DFT results

1. cubic tin(IV) sulfite (Pa-3), spin-unpolarized: HSE06 calculated lowest direct bandgap 4.66 eV, density ρ 3.58 g/cm³
2. rhombohedral CaSn<sub>4</sub>Te<sub>5</sub> (calcium tin telluride) (R-3m): HSE06 calculated lowest direct bandgap 0.58 eV, calculated E<sub>g</sub>^SOC 0.36 eV
3. tetragonal silver tungsten sulfide (I-42m): HSE06 calculated lowest direct bandgap 2.49 eV, calculated E<sub>g</sub>^SOC 2.07 eV
4. CuAlP2S6 (R3): HSE06 calculated lowest direct bandgap 3.36 eV
5. tetragonal CuZn<sub>2</sub>AlS<sub>4</sub> (copper zinc aluminum sulfide) (I-42m): HSE06 calculated lowest direct bandgap 3.02 eV, density ρ 3.76 g/cm³, formation energy with respect to competing phases 1 meV atom⁻¹
6. trigonal ZnZrCl<sub>6</sub> (zinc zirconium chloride) (P-31c): HSE06 calculated lowest direct bandgap 4.64 eV, calculated E<sub>g</sub>^SOC 4.60 eV
7. triclinic In<sub>7</sub>TaSe<sub>20</sub> (indium tantalum selenide) (P1): HSE06 calculated lowest direct bandgap 1.51 eV
8. orthorhombic MgHg<sub>2</sub>S<sub>3</sub> (magnesium mercury sulfide) (Imm2): HSE06 calculated lowest direct bandgap 1.54 eV, calculated E<sub>g</sub>^SOC 1.53 eV
9. hexagonal gallium selenide (P-6m2): HSE06 calculated lowest direct bandgap 1.85 eV, calculated E<sub>g</sub>^SOC 1.82 eV; vs experiment: smallest direct gap 2.03 eV (ε, single crystal, 300 K, from excitonic lineshape fit to absorption edge, E perpendicular to c, optical absorption), band gap 2.1 eV (layered bulk, photoluminescence)
10. ilmenite-type zinc metagermanate (R-3): r2SCANh calculated lowest direct bandgap 4.45 eV, calculated E<sub>g</sub>^SOC 4.27 eV, density ρ 6.33 g/cm³, formation energy with respect to competing phases 17 meV atom⁻¹
11. tetragonal Pr<sub>2</sub>Ti<sub>2</sub>O<sub>5</sub>S<sub>2</sub> (I4/mmm): HSE06 (remark: 4f levels left out) calculated lowest direct bandgap 2.05 eV, calculated E<sub>g</sub>^SOC 1.97 eV
12. orthorhombic Cs<sub>2</sub>HfO<sub>3</sub> (cesium hafnium oxide) (Cmcm): HSE06 calculated lowest direct bandgap 5.54 eV, calculated E<sub>g</sub>^SOC 5.51 eV
13. Ca2CoSbO6 (P21/c): r2SCAN+U calculated lowest direct bandgap 1.69 eV
14. orthorhombic magnesium silicon nitride (Pna2<sub>1</sub>): HSE06 calculated lowest direct bandgap 5.98 eV; vs experiment: MgSiN2 (Pna21): smallest direct gap 6.35 eV (film, optical transmittance)
15. monoclinic Na<sub>5</sub>SbO<sub>5</sub> (C2/m): HSE06 calculated lowest direct bandgap 3.64 eV
16. CuAlGeTe4 (I-4): HSE06 calculated lowest direct bandgap 1.33 eV, calculated E<sub>g</sub>^SOC 0.53 eV
17. monoclinic Gd<sub>2</sub>GeB<sub>2</sub>O<sub>8</sub> (P2<sub>1</sub>/c): HSE06 calculated lowest direct bandgap 5.96 eV, calculated E<sub>g</sub>^SOC 5.70 eV
18. NaSmTe2 (R-3m): HSE06 (remark: 4f levels left out) calculated lowest direct bandgap 2.82 eV, calculated E<sub>g</sub>^SOC 1.42 eV
19. SrAgAs (P63/mmc): r2SCAN calculated lowest direct bandgap 0.10 eV
20. monoclinic CdIn<sub>4</sub>Sb<sub>4</sub>Se (Cm): r2SCAN+rVV10 calculated lowest direct bandgap 0.19 eV
21. tetragonal ZnBe<sub>3</sub>Te<sub>4</sub> (zinc beryllium telluride) (I-42m): HSE06 calculated lowest direct bandgap 2.76 eV, calculated E<sub>g</sub>^SOC 2.45 eV
22. monoclinic scandium oxyorthosilicate (C2/c): HSE06 calculated lowest direct bandgap 6.61 eV
23. ScGa(BO3)2 (R-3): HSE06 calculated lowest direct bandgap 6.67 eV
24. rhombohedral Na<sub>9</sub>ScMo<sub>6</sub>O<sub>24</sub> (sodium scandium molybdenum oxide) (R-3): HSE06 calculated lowest direct bandgap 5.74 eV